DFT results

MgZn3O4 (Pm-3m), neutral O vacancy (next to 2 Mg and 4 Zn), 32-atom cell, from the pure elements by PBEsol => E_f 4.77 eV
SnO (Pmn21, #31), neutral interstitial H (H_i), (010) biaxial strain ε = +2.4%, 32-atom cell, Sn-rich limit by r²SCAN (remark: doubtful: it includes the strain energy of another functional's geometry) => E_f 1.08 eV
Si3Ge5 (P-43m) by PET-OMat-S (machine-learned potential) => atomic volume 22.4 Å³/atom
GeSiO4 (Pc, #7), (010) surface, 5.1 Å thick film by PBE+D3 => EA 4.06 eV
Al2SeS (R3m, #160), 2D sheet, 3-layer slab by PBEsol+D3 (remark: doubtful) => EA 4.17 eV
Bi2Te2Se, neutral Bi-on-Te antisite (Bi_Te) in a sheet, supercell size: 35 atoms by revPBE (remark: doubtful) => WF 5.24 eV
YSc3InN5 (Imm2), (010) surface, 4.6 Å film by optB88-vdW => EA 2.83 eV
MnP-type NiGe by r²SCAN => a-axis length 5.285 angstrom, cell parameter along the b axis 3.461 angstrom, length of lattice vector c 5.811 angstrom, volumetric mass density 8.206 g/cc, mean nearest-neighbour (NN) spacing 2.325 angstrom, separation of the closest pair of atoms 2.325 angstrom [measured: a = 5.4, b = 3.45, c = 5.85 Å (powder, X-ray diffraction, on the paper's own axes)]
Be5Sc (P6/mmm), neutral Be vacancy (6-fold site), 36-atom cell by LDA => N(E) within ~0.4 eV of EF 0.311 states/eV per atom
Hf3SrO6 (R3m, #160) by LAK => N(E) within ~0.4 eV of EF 0.324 states/eV per atom
ZnMgO2 (Cmmm, #65), neutral missing Mg atom (v_Mg), vs. pure elements, 32 atoms/cell by PBE => E_f 7.95 eV
delta-Ni2Al3, (0001) surface, 4.9 Å thick film by EAM (force field) => surface formation energy 1.37 J/m2
filled skutterudite Os4LaAs12, neutral interstitial As (As_i), supercell size: 34 atoms by rev-vdW-DF2 => N(E) within ~0.4 eV of EF 0.102 states/eV per atom
Ta2Si (I4/mcm, #140), neutral interstitial H (H_i), supercell size: 24 atoms by PBEsol => largest atomic shift in the host crystal 0.048 angstrom
SrHfTe6 (Amm2) by PBE+D3(BJ) => E_f -0.65 eV atom⁻¹
AlGa2N3 (Cmc21) by PBE => maximum zone-centre vibrational frequency of the computational cell 686.1 cm⁻¹, enthalpy of mixing ΔH_mix from the P63mc end members GaN and AlN 2.472 meV per atom